Computed values

According to LDA, PtAu3 intermetallic (Pm-3m, No. 221) (in the PtPd3 lattice) has a density of states within about 0.2 eV of the Fermi level of 0.434 states/eV per atom and a mean Fermi velocity of 7.585 10⁵ m/s.
At the r2SCAN level, SrNiRuGe2 (strontium nickel ruthenium germanide) (F222, No. 22) shows a volume of 19 Å³ per atom.
According to PBEsol, Sr2Ca4Te5Se (C2/m) has a hole mass (harmonic mean over directions) of 0.326 m_e, a shear modulus (Hill average) of 25.05 GPa, a Young's modulus (Hill average) of 62.21 GPa, a highest zone-centre vibration of the computed cell of 207.5 cm⁻¹, an energy of mixing from SrCa2Te3 and SrCa2Se3 in the Immm structure of 8.673 meV/atom and a Poisson's ratio (Hill average) of 0.242.
At the r2SCAN level, TaPtZn2 (P4mm) shows a density of states within about 0.2 eV of the Fermi level of 0.287 states/eV per atom, a mean Fermi velocity of 5.923 10⁵ m/s, a Drude plasma energy (mean over directions) of 4.618 eV, a Drude plasma energy (in the basal plane) of 4.504 eV, a Drude plasma energy (along c) of 4.839 eV and a resistivity times mean free path, ρλ (mean over directions) of 17.08 10⁻¹⁶ Ω m².
At the PET-OMat-S (machine-learned potential) level, Y2TiNbSi2 (yttrium titanium niobium silicide) (P-4m2, No. 115) shows a volume of 21 Å³ per atom.
At the WC level, CsLiSnF6 (cesium lithium tin fluoride) (P312, No. 149) (in the CsLiTiF6 lattice) shows a theoretical band gap of 5.7 eV.
According to MACE-MPA-0 (machine-learned potential), Li2TiTeO6 (Fm-3m, No. 225) has a volume of 12 Å³ per atom.
At the PBEsol level, Hf4RhGa intermetallic (P4/mmm, No. 123) shows an energy of formation of -0.5 eV per atom.
At the HSE06 level, C38-type manganese aluminum germanide (under an applied pressure of 20 GPa) shows a theoretical band gap of 0.0 eV. Experimentally, MnAlGe (P4/nmm) at ambient pressure has a band gap of 0 eV (metallic, no gap).
According to SevenNet-0 (machine-learned potential), TaVIr6Al4 intermetallic (I4/mmm, No. 139) (-1.2% strain applied along the [001] axis) has an energy relative to the unstrained cell of 0.507 meV/atom and a uniaxial stress, positive in tension of -0.921 GPa.
At the HSE06 level, aluminium oxide (R3m, No. 160) (-1.2% equibiaxial strain in (10-10)) shows a volume of 9 Å³ per atom. When unstrained Al2O3 (R-3c) is measured, the volume is 8.50 Å³/atom (diffraction).
According to HSE06, MgHg2Zn3Se6 (magnesium mercury zinc selenide) (P3m1, No. 156) has a volume of 26 Å³ per atom.
According to LAK, Al4As3Bi (P-43m, No. 215) has a volume of 26 Å³ per atom.
According to PBEsol, ordered Ba0.5Sr0.25Ca0.25Se (P2/m, No. 10) has a static permittivity of 13.
At the PBEsol level, K7TaO6 (potassium tantalum oxide) (R3, No. 146) shows a mean electron mass of 0.52 electron masses.
At the HSE06 level, LaNiO4 (lanthanum nickel oxide) (P-1, No. 2) shows an energy of formation of -1.8 eV per atom.
According to HISS+SOC, GaAlPN (P3m1, No. 156) (remark: doubtful: the gap is so narrow that the bands may be crossed or inverted) has a theoretical smallest direct gap of 0.015 eV.
At the WC level, TaNi2Al (Fm-3m) (+0.5% biaxial strain in the (001) plane) shows a density of states within about 0.2 eV of the Fermi level of 0.586 states/eV per atom and a mean Fermi velocity of 3.609 10⁵ m/s.
According to r2SCAN+D3(BJ), Sb2Se2Te (R3m, No. 160) (uniaxial ε_[0001] = -3%, ε_⊥ = 0) (remark: without LO-TO splitting) has a top optical phonon of 196 cm⁻¹.
According to rVV10, ordered In2Se0.5S2.5 (Cm, No. 8) has a volume of 24 Å³ per atom.
At the PBEsol level, KBa2TlI6 (R3) shows an elastic constant C13 of 11.06 GPa, an elastic constant C33 of 12.52 GPa, an elastic constant C44 of 3.43 GPa, a Poisson's ratio (Hill average) of 0.403, a longitudinal speed of sound in a polycrystal of 1.968 km/s and a transverse speed of sound in a polycrystal of 0.794 km/s.
At the DD-RSH-CAM level, YTeH (P-6m2, No. 187) shows a theoretical smallest direct gap of 2.215 eV.
At the PBEsol level, BaPt2Ni intermetallic (R-3m, No. 166) shows an energy of formation of -0.4 eV per atom.
At the GW (G0W0@PBE) level, Sc2Ti2O7 (scandium titanium oxide) (C2/m, No. 12) shows a theoretical smallest direct gap of 5.951 eV.
According to PET-OMAD-S (machine-learned potential), W3V (P4/mmm) has a shear modulus (Hill average) of 103.4 GPa, a Young's modulus (Hill average) of 274.8 GPa, an elastic constant C11 of 404.0 GPa, an elastic constant C12 of 194.5 GPa, an elastic constant C13 of 198.1 GPa and an elastic constant C33 of 414.2 GPa.
According to LDA, ordered RuGe0.4Si0.6 (P4/mmm, No. 123) (remark: doubtful: it includes the strain energy of another functional's geometry) has an energy of formation of -0.5 eV per atom.
At the r2SCAN+rVV10 level, ordered Si0.5Sn0.5 (Pmna, No. 53) shows a volume of 26 Å³ per atom.
According to optPBE-vdW, TaPd2 intermetallic (Immm, No. 71) (+3.6% equibiaxial strain in (001)) has a lowest optical phonon at the zone centre (negative if imaginary) of 93.18 cm⁻¹.
At the SCAN level, Ni2PtMn intermetallic (P4/mmm, No. 123) (in the Ni2PtPd lattice) shows a net moment of 1.4 μB per atom.
At the r2SCAN level, Fe7Pd (Im-3m) (remark: without LO-TO splitting) shows a top optical phonon of 307 cm⁻¹.
According to r2SCAN, WZ indium(III) arsenide (+2% strain applied along the [11-20] axis) (remark: without LO-TO splitting) has a top optical phonon of 209 cm⁻¹. As measured, InAs (P63mc) has a highest zone-centre phonon of 217.2 cm⁻¹ (nanostructure, 78 K, Raman scattering).
At the WC level, magnesium orthogermanate (Fddd, No. 70) (remark: doubtful: it includes the strain energy of another functional's geometry) shows an energy of formation of -2.3 eV per atom.